Ag₃Bi₂AsS₆ [P3̄m1, no. 164] | DFT (PBE) | mean atomic volume 21 Å³/atom
BiAlO₃ [R3, no. 146] | DFT (PBEsol) | mean atomic volume 12 Å³/atom
GeSi₂O₆ [C222, no. 21], at a pressure of 3 GPa | DFT (PBEsol) | mean atomic volume 14 Å³/atom
HgV2P4O14 [P-1], -3% biaxial strain in the (010) plane | DFT (r2SCAN) | mean atomic volume 12 Å³/atom [expt.: unstrained HgV2P4O14 (P-1): volume 12.29 Å³/atom (diffraction)]
ordered Ga₀.₈₇₅Al₀.₁₂₅P [P3m1, no. 156], -3% (0001) biaxial strain | revPBE | mean atomic volume 21 Å³/atom
YNbO₄ [P2/c, no. 13], -1.5% (010) biaxial strain | PET-OMat-S+D3(BJ) (machine-learned potential) | mean atomic volume 12 Å³/atom [expt.: unstrained YNbO4 (C2/c): volume 12.22 Å³/atom (diffraction)]
xifengite (Fe₅Si₃), -2.4% (0001) biaxial strain | PET-OMat-S (machine-learned potential) | mean atomic volume 11 Å³/atom [expt.: unstrained Fe5Si3 (P63/mcm): volume 11.58 Å³/atom (diffraction)]
Ni2CuSn [Ama2], -0.5% biaxial strain in the (001) plane | DFT (PBE) | mean atomic volume 14 Å³/atom [expt.: unstrained Ni2CuSn (Fm-3m): volume 13.05 Å³/atom (diffraction)]
Ba₃B₂As₄ [P2₁2₁2₁, no. 19] | PET-OMat-S (machine-learned potential) | mean atomic volume 33 Å³/atom
YCo3AlSi [P-6m2] | MACE-MPA-0 (machine-learned potential) | mean atomic volume 14 Å³/atom
ordered Mg₀.₂₅Zn₀.₇₅O [P3m1, no. 156], -1.2% (0001) biaxial strain | PET-OMat-S+D3(BJ) (machine-learned potential) | mean atomic volume 12 Å³/atom
Ni₄Cd₃Si₃ [Pm, no. 6] | DFT (PBEsol) | mean atomic volume 14 Å³/atom